Simulation summary

Formula; Space group; System; Theory; Remark; Result; expt.
VGa; No. 65; -; vdW-DF-cx; -; lowest zone-centre optic mode frequency (negative when imaginary) 178.7 1/cm; -
BeZnSnPbBi4; No. 82; -; DFT-PBEsol; -; E_f 0.20 eV atom⁻¹; -
SrPdO3; No. 182; -; DFT-HSE06; -; "calculated density 5.300 g/cm3; average nearest-neighbor distance 2.106 angstrom; a-axis lattice constant 5.726 angstrom; cell parameter along the c axis 5.341 angstrom; mean distance d_avg of the 6 nearest atoms from the Sr site 2.531 angstrom"; -
SrPd2In; No. 194; ε_[11-20] = +1%, uniaxial; HSEsol; -; "electronic density of states near the Fermi level (within about 0.2 eV) 0.370 states/eV per atom; elastic strain energy 0.990 meV atom⁻¹; longitudinal stress in uniaxial tension (+) or compression (−) 1.355 GPa"; -
As4Te4SeS; No. 10; -; r²SCAN+D3(BJ); -; theoretical energy gap 0.69 eV; -
In2TeS; No. 31; -; DFT-r2SCAN; doubtful: it relaxed to a cell whose proportions differ from the given one's by over 8%; cell volume per atom 30.0 Å³ per atom; -
YCo2P2; I4/mmm; -0.8% biaxial strain in the (100) plane; DFT-r2SCAN; -; cell volume per atom 13.6 Å³ per atom; -
Cu2Sb-type manganese aluminum germanide; No. 129; +1% biaxial strain parallel to (110); DFT-r2SCAN; -; "a-axis lattice constant 3.871 angstrom; cell parameter along the c axis 6.037 angstrom; calculated density 5.674 g/cm3; average nearest-neighbor distance 2.542 angstrom; shortest Al–neighbor distance in the first coordination shell 2.524 angstrom; first-shell Al bond distance (max.) 2.758 angstrom"; "unstrained MnAlGe (P4/nmm): a = 3.914 Å; unstrained MnAlGe (tetragonal, P4/nmm): density 5.65 g/cm³"